Simulation summary

## monoclinic GaAlO3(100) surface [C2/m], 11.7 Å thick layer
HSE06@PBE results
computed energy band gap: 4.96 eV
observed: GaAlO3 (alloy, R-3c): band gap = 6.45 eV (film, XPS energy-loss onset)